First-principles data

SnSi$_{2}$O$_{6}$ in C2 by LDA => density 3.720 g/cm³, mean distance to the nearest neighbour 1.654 Å, lattice constant a 9.034 Å, lattice constant b 4.770 Å, lattice constant c 5.611 Å, β of the conventional cell 90.62 °
LuYAl2O6 in P4/mmm by PBE => density 6.813 g/cm³, mean distance to the nearest neighbour 1.999 Å, lattice constant a 5.225 Å, lattice constant c 3.694 Å, mean distance from the Lu site to its 12 nearest neighbours 2.606 Å
FeTaO$_{2}$Se$_{2}$ in Cmmm by PBEsol (remark: not the ground state) => density 7.538 g/cm³, mean distance to the nearest neighbour 2.159 Å, lattice constant a 6.882 Å, lattice constant b 8.774 Å, lattice constant c 3.114 Å, mean distance from the Fe site to its 2 nearest neighbours 2.184 Å
CrPCl in P3m1 by rev-vdW-DF2 => density 3.465 g/cm³, mean distance to the nearest neighbour 2.354 Å, lattice constant a 3.451 Å, lattice constant c 5.502 Å, mean distance from the P site to its 3 nearest neighbours 2.260 Å
TaGaB4 in Pmmm by PBE => density 8.707 g/cm³, mean distance to the nearest neighbour 2.008 Å, lattice constant a 3.071 Å, lattice constant b 3.331 Å, lattice constant c 5.480 Å, mean distance from the Ga site to its 12 nearest neighbours 2.456 Å
ordered InP$_{0.2}$As$_{0.8}$ in R3m by r2SCAN => density 5.378 g/cm³, mean distance to the nearest neighbour 2.617 Å, lattice constant a 4.292 Å, lattice constant c 52.53 Å, mean distance from the In site to its 4 nearest neighbours 2.628 Å
ZrSi$_{3}$C$_{2}$Ge$_{2}$ in P3m1 by rev-vdW-DF2 => density 4.588 g/cm³, mean distance to the nearest neighbour 2.087 Å, lattice constant a 3.170 Å, lattice constant c 14.34 Å, mean distance from the Zr site to its first shell of neighbours 2.398 Å
PbZnBiI in P$\bar{6}$m2 by rev-vdW-DF2 => density 7.235 g/cm³, mean distance to the nearest neighbour 2.864 Å, lattice constant a 3.911 Å, lattice constant c 21.09 Å, mean distance from the I site to its 3 nearest neighbours 2.767 Å
LiAsO3 in R-3c by PBEsol => density 3.919 g/cm³, mean distance to the nearest neighbour 1.755 Å, lattice constant a 5.115 Å, lattice constant c 14.57 Å [experiment: LiAsO3 (C2/c): density = 3.66 g/cm³ (single crystal, pycnometry)]
β-LaSc3B4O12 in R32 by PBEsol => density 3.824 g/cm³, mean distance to the nearest neighbour 1.536 Å, lattice constant a 9.832 Å, lattice constant c 7.921 Å, mean distance from the Sc site to its 6 nearest neighbours 2.100 Å [experiment: LaSc3B4O12 (phase not stated): density = 3.8 g/cm³ (single crystal)]
TiCl$_{3}$ (titanous chloride) in P$\bar{3}$1m by rev-vdW-DF2 => density 2.867 g/cm³, mean distance to the nearest neighbour 2.413 Å, lattice constant a 5.949 Å, lattice constant c 5.829 Å, mean distance from the Ti site to its 6 nearest neighbours 2.413 Å [experiment: TiCl3 (hexagonal): density = 2.64 g/cm³ (298 K)]
NbHfO4 in Cmmm by PBE => density 7.488 g/cm³, mean distance to the nearest neighbour 2.065 Å, lattice constant a 6.840 Å, lattice constant b 6.970 Å, lattice constant c 3.120 Å, mean distance from the Hf site to its 6 nearest neighbours 2.085 Å
AgSr$_{2}$CBr in P4/mmm by PBE => density 4.837 g/cm³, mean distance to the nearest neighbour 2.639 Å, lattice constant a 5.565 Å, lattice constant c 4.157 Å, mean distance from the Ag site to its 2 nearest neighbours 2.079 Å
ordered Nb$_{0.75}$Ta$_{0.25}$Co$_{3}$ in R$\bar{3}$m by LDA => density 10.77 g/cm³, mean distance to the nearest neighbour 2.514 Å, lattice constant a 5.030 Å, lattice constant c 24.64 Å, mean distance from the Nb site to its 12 nearest neighbours 2.515 Å
Cd$_{2}$In$_{3}$ScO$_{8}$ in R$\bar{3}$m by PBEsol => density 6.421 g/cm³, mean distance to the nearest neighbour 2.157 Å, lattice constant a 6.501 Å, lattice constant c 15.74 Å, mean distance from the Sc site to its 6 nearest neighbours 2.131 Å
Cs3CdBr5 in I4/mcm by r2SCAN => density 4.071 g/cm³, mean distance to the nearest neighbour 3.085 Å, lattice constant a 9.635 Å, lattice constant c 16.01 Å, mean distance from the Cd site to its 4 nearest neighbours 2.603 Å [experiment: a = 9.563, c = 15.862 Å (diffraction)]
Mn2NiAuSb2 in R3m by PBEsol => density 8.954 g/cm³, mean distance to the nearest neighbour 2.551 Å, lattice constant a 4.283 Å, lattice constant c 21.34 Å, mean distance from the Au site to its 8 nearest neighbours 2.716 Å
HgZnSeTe in R3m by PBE => density 6.524 g/cm³, mean distance to the nearest neighbour 2.646 Å, lattice constant a 4.377 Å, mean distance from the Hg site to its 4 nearest neighbours 2.776 Å
SnPb$_{9}$Si$_{6}$ in P3m1 by PBE => density 6.765 g/cm³, mean distance to the nearest neighbour 2.752 Å, lattice constant a 4.313 Å, lattice constant c 32.78 Å, mean distance from the Pb site to its 4 nearest neighbours 2.939 Å
Tl2CsScF6 in I4/m by r2SCAN => density 5.770 g/cm³, mean distance to the nearest neighbour 2.261 Å, lattice constant a 6.462 Å, lattice constant c 9.657 Å, mean distance from the Tl site to its 4 nearest neighbours 2.815 Å
Sn (elemental tin) in Ia$\bar{3}$, -1% [001] uniaxial strain by PBEsol => density 6.303 g/cm³, mean distance to the nearest neighbour 2.847 Å, shortest distance from Sn to its first shell of neighbours 2.847 Å, longest distance from Sn to its first shell of neighbours 2.851 Å, mean transverse strain 0.310 % [experiment: unstrained Sn (white tin (β, body-centred tetragonal), I41/amd): density = 7.3 g/cm³]
In$_{2}$AgSn in P$\bar{3}$m1 by PBE => density 7.619 g/cm³, mean distance to the nearest neighbour 3.100 Å, lattice constant a 3.348 Å, lattice constant c 10.24 Å, mean distance from the Ag site to its 6 nearest neighbours 3.017 Å
Pb$_{2}$InSbO$_{6}$ in P4/mmm by PBEsol => density 9.003 g/cm³, mean distance to the nearest neighbour 2.155 Å, lattice constant a 4.089 Å, lattice constant c 8.241 Å, mean distance from the In site to its 6 nearest neighbours 2.093 Å
ZnSnO$_{3}$ (zinc tin trioxide) in R3c by PBE => density 6.558 g/cm³, mean distance to the nearest neighbour 2.034 Å, lattice constant a 5.350 Å, lattice constant c 14.22 Å, shortest distance from Sn to another atom 2.074 Å [experiment: a = 5.262, c = 14.003 Å (powder)]